First-principles data

Ge$_{3}$Si (P3m1) by PET-OMAD-S (machine-learned potential) (remark: without LO-TO splitting) => highest-frequency Γ mode without LO–TO splitting 386 cm^-1
molybdenum phosphide (P6$_{3}$/mmc), +3% biaxial strain parallel to (0001), zero out-of-plane strain by PBEsol (remark: without LO-TO splitting) => highest-frequency Γ mode without LO–TO splitting 425 cm^-1 [expt.: unstrained MoP (P-6m2): highest zone-centre phonon = 409 cm⁻¹ (single crystal, Raman at room temperature)]